compound  symmetry  case  theory  remark  result  observed
LiInHfBr6  R3, no. 146  gap: HSE06, wavelength: 589, thickness: 500  r2SCAN with independent particles and HSE06's gap  -  high-frequency dielectric constant ε∞ in the independent-particle approximation 4.02  -
NbPt  P4/mmm, no. 123  -  r2SCAN  -  ΔEf -0.7 eV atom⁻¹  -
ZrZnGa2  P4/mmm, no. 123  -  isotropic Eliashberg theory in PBEsol  -  isotropic Eliashberg Tc 0.0 K  -
CsAgMoO4  I-4, no. 82  -  r2SCAN  without LO-TO splitting  highest-frequency Γ mode without LO–TO splitting 890 1/cm  -
Ca2IrH6  P-3m1, no. 164  -  r2SCAN  -  atomic volume 11 A^3/atom  -
potassium lithium sulphate (KLiSO4)  P63, no. 173  -  r2SCAN, of the electrons alone, at long wavelengths  -  n 1.479; optical anisotropy Δn 0.001  refractive index = 1.4697 (single crystal, at 656 nm, in the basal plane), size of the birefringence = 0.0006 (II, at 546.1 nm)
K2HfSe3  C2/c  -  r2SCAN+rVV10  -  pressure derivative of the average refractive index (dn/dP) 36.87 10⁻³ per GPa; maximum stress-optic constant C 26.89 per TPa; max. AOFM for longitudinal acoustic waves 81.6 10⁻¹⁵ s³/kg; Brillouin figure (n⁷p²/ρv)_max 1149.6 10⁻⁹ m² s/kg  -
Nb4NiSi  I422, no. 97  -  r2SCAN  -  net magnetic moment μ 0.0 μB/atom  -
Nb2BN  Cmcm, no. 63  -  PBEsol, quasi-harmonic to first order  -  PBEsol Grüneisen parameter γ at room temperature 1.81; (1/a)(da/dT) at room temperature from PBEsol 7.8 ppm/K; PBEsol linear thermal expansion coefficient along the b axis at room temperature 3.8 ppm/K; PBEsol linear thermal expansion coefficient along the c axis at room temperature 5.9 ppm/K  -
W3MoSe4S4  P-6m2, no. 187  -  r2SCAN+D4, averaged at 300 K  -  avg. mh* 0.93 m_e  -
LiScSe2  P4/mmm, no. 123  -  r2SCAN  -  ΔEf -1.7 eV atom⁻¹  -
YMgAl  P-62m  -  LDA  -  net magnetic moment μ 0.0 μB/atom  -
magnesium indium telluride (MgIn2Te4)  P-42m, no. 111  start: r²SCAN  GW (G₀W₀@r2SCAN)  -  calculated bandgap energy 1.8 eV  -
β-thorium(IV) silicate  -  -  r2SCAN  -  atomic volume 12 A^3/atom  volume = 12.38 Å³/atom (diffraction)
LuCCl  C2/m, no. 12  -  r2SCAN+rVV10  -  atomic volume 18 A^3/atom  -
KAu3S2  P-3m1, no. 164  -  r2SCAN+rVV10  -  crystallographic density Dx 7.55 g/cm^3; E_compound − E_competing phases 27 meV/atom; cohesive energy Ec 3.52 eV atom⁻¹  -